Experimentally, unstrained LiZnP (F-43m) has a band gap of 2.04 eV (optical measurement at room temperature). We ran DD-RSH-CAM on LiZnP [F-43m] (-2% biaxial strain in the (111) plane) and found that its calculated VBM–CBM gap is 1.83 eV.

We ran HSE06 hybrid DFT on monoclinic AsGaIn3PSb2 [Cm, no. 8] and found that its mixing enthalpy with respect to Cm In3GaAs2Sb2 and Cm In3GaP2Sb2 is -0.596 meV atom⁻¹.